DFT results

crystal  symmetry  case  method  remark  result  measured
4H-SiC  -  -3.6% (0001) biaxial strain, out-of-plane dimension fixed  LDA  -  strain-induced change in total energy 56.35 meV per atom; average in-plane stress (σ_xx + σ_yy)/2 (tensile > 0) -26.47 GPa  -
ordered Cd0.75Zn0.25Se0.25Te0.75  R3m, no. 160  -2.25% (10-10) biaxial strain, out-of-plane dimension fixed  Stillinger-Weber (force field)  -  lowest Γ-point phonon frequency excluding acoustic modes (imaginary reported as negative) 39.83 cm-1  -
Cs2AgSb (cesium silver antimonide)  Cmcm, no. 63  -  GAM  -  calculated band gap 0.73 eV  -
orthorhombic-II HfO2  -  uniaxial strain ε = -3% along [010]  HSEsol  -  calculated lowest direct bandgap 4.507 eV  unstrained HfO2 (monoclinic, P21/c): smallest direct gap 5.61 eV (powder, 300 K, diffuse reflectance)
Ti-Ru compound Ti3Ru  Cmcm, no. 63  -  r2SCAN  -  formation enthalpy -0.40 eV/atom  -
SiBiSe3  P-31m, no. 162  -  rVV10  -  bulk modulus 28 GPa  -
AgBO2  C2/c, no. 15  -  r2SCANh  -  calculated lowest direct bandgap 2.916 eV  -
Rh2Sb (rhodium antimonide)  Fm-3m, no. 225  -  LAK  -  D(E) averaged from about 0.2 eV below to about 0.2 eV above E_F 0.438 states/eV per atom; mean magnitude of the group velocity on the Fermi surface 6.911 10⁵ m/s  -
Cd2HgZn3S6 (cadmium mercury zinc sulfide)  P3m1, no. 156  -  PET-OMat-S (machine-learned potential)  -  bulk modulus 58 GPa  -
NiSnF6 (nickel tin fluoride)  R-3, no. 148  under 5 GPa pressure  r2SCAN+rVV10  -  max. atomic spin moment m_s 1.760 Bohr magnetons  -
Pd10ZnAg  C2/m  -  r2SCAN  -  D(E) averaged from about 0.4 eV below to about 0.4 eV above E_F 1.205 states/eV per atom  -
MoTa3Si2C2  P3m1, no. 156  same cell size and shape as Ta3MoGa2C2  PBEsol  -  intrinsic resistivity at 300 K 41.9 μΩ-cm  -
K4GaB3C4  Imm2  -  PBEsol  -  average volume per atom 12.9 Å³ per atom  -
SrSc2O4 (strontium scandium oxide)  Fd-3m, no. 227  -  r2SCAN+D3(BJ)  -  average volume per atom 14.0 Å³ per atom  -
Zn3AsClI2  Pm  -  PET-OMAD-S+D3(BJ) (machine-learned potential)  -  bulk modulus 34 GPa  -
GaAl2InBAs5  Cm, no. 8  +3% (001) biaxial strain  MACE-MPA-0 (machine-learned potential)  -  strain-induced change in total energy 11.66 meV per atom; average in-plane stress (σ_xx + σ_yy)/2 (tensile > 0) 2.659 GPa  -
NaLiCdO2 (sodium lithium cadmium oxide)  P3m1, no. 156  -  HSE06  -  calculated lowest direct bandgap 2.461 eV  -
ordered Cd0.125Hg0.125Zn0.75Te  P3m1, no. 156  -  Stillinger-Weber (force field)  -  stiffness matrix element C44 16.68 GPa; Poisson's ratio (Hill) 0.326; speed of sound (longitudinal, polycrystalline) 3.548 km s⁻¹; shear sound speed (polycrystalline) 1.802 km s⁻¹; elastic Debye temperature θ_D 194.3 K  -
HfZr2N  C2  -  PBEsol  -  average volume per atom 17.5 Å³ per atom  -
Pt-Al compound PtAl5  P-3m1, no. 164  same cell size and shape as NiAl5  OFR2  -  D(E) averaged from about 0.2 eV below to about 0.2 eV above E_F 0.363 states/eV per atom  -
AlNbO4  Cmmm  +3% uniaxial strain along [100], other dimensions held  HSE06  -  calculated band gap 2.95 eV  -
wurtz-stannite CdAg2SiS4  -  +2.4% shear, axes [010] and [100]  PET-OMAD-S (machine-learned potential)  -  strain-induced change in total energy 0.558 meV per atom; τ_shear 0.361 GPa  -
Ag5Pd  P-62m  -  PET-OMAD-S (machine-learned potential)  -  lowest Γ-point phonon frequency excluding acoustic modes (imaginary reported as negative) 79.26 cm-1  -
Ca2SiSe2S2  Cc, no. 9  -  r2SCAN  -  static dielectric constant κ 11.9  -
Hf-Lu-Au compound HfLu2Au  P4/mmm, no. 123  -  HSE06  -  formation enthalpy -0.34 eV/atom  -
KIrTe2 (potassium iridium telluride)  P-3m1, no. 164  -  HSE06  -  CBM effective mass 0.29 m0  -
GeTe2  I4/mmm, no. 139  same cell size and shape as SnTe2  SCAN+rVV10  -  D(E) averaged from about 0.2 eV below to about 0.2 eV above E_F 0.439 states/eV per atom  -
CaZnO2  Pnma  -  PET-OMAD-S (machine-learned potential)  -  elastic Debye temperature θ_D 511.6 K  -
In2Te (indium telluride)  C2/m, no. 12  -4.5% (001) biaxial strain  r2SCAN  doubtful  strain-induced change in total energy 20.02 meV per atom; average in-plane stress (σ_xx + σ_yy)/2 (tensile > 0) -1.011 GPa  -
Ca4PBr5  C2/m, no. 12  -  r2SCAN  -  calculated lowest direct bandgap 2.435 eV  -
Nb-Rh-Co-Ni compound NbRhCo3Ni  R3m, no. 160  -  r2SCAN  -  D(E) averaged from about 0.4 eV below to about 0.4 eV above E_F 0.859 states/eV per atom; spin polarization P close to the Fermi level -48.04 %; largest normal-mode wavenumber at the simulation cell's Brillouin-zone center 382.2 cm-1; max. atomic spin moment m_s 1.795 Bohr magnetons; mixing energy relative to NbRhNi4 and NbRhCo4 in the F-43m structure 7.146 meV per atom  -
TiZrVSe6 (titanium zirconium vanadium selenide)  R3, no. 146  -  LDA  -  calculated band gap 0.00 eV  -